Calculated properties

sodium lithium niobium oxide (NaLiNb2O6) [R3], neutral vacant Li site (Va_Li), cell size N_atoms = 40
functional: RPBE
calculated widest gap near the Fermi level: 2.900 eV
calculated gap between filled and empty levels: 0.000 eV

ZnCd4S3Se2 [Cm]
functional: r2SCAN
lattice constant a: 7.189 Å
lattice constant b: 4.151 Å
lattice constant c: 17.30 Å

Al2GaAsP2 [Imm2]
functional: HSE06@PBE
calculated band gap: 2.15 eV

α-SnSe [Pnma], sheet, 1 layer
functional: HSE06@PBE
ionization energy: 4.60 eV
measured: SnSe (orthorhombic (GeS-type, Pnma)): ionisation energy 4.92 eV ((100) face, XPS secondary cut-off)

TiZrHfSiO8 [I-4m2]
functional: MACE-MPA-0 (machine-learned potential)
shear modulus (Hill average): 70.07 GPa
Young's modulus (Hill average): 188.2 GPa
elastic constant C11: 345.3 GPa
elastic constant C12: 77.31 GPa
elastic constant C13: 138.7 GPa
elastic constant C33: 418.4 GPa

copper chromium sulfide (CuCrS2) [R3m], neutral Cu-on-S antisite defect (Cu_S) (4-fold site), cell size N_atoms = 28
functional: PBEsol
net spin moment of the cell: 20.07 μB
largest spin moment on one atom: 2.777 μB

HfPd2, (110) film, about 10 Å thick
functional: PBE
calculated band gap: 0.00 eV

molybdenum tungsten sulfide (MoW3S8), two-dimensional crystal
functional: HSEsol
ionization energy: 6.22 eV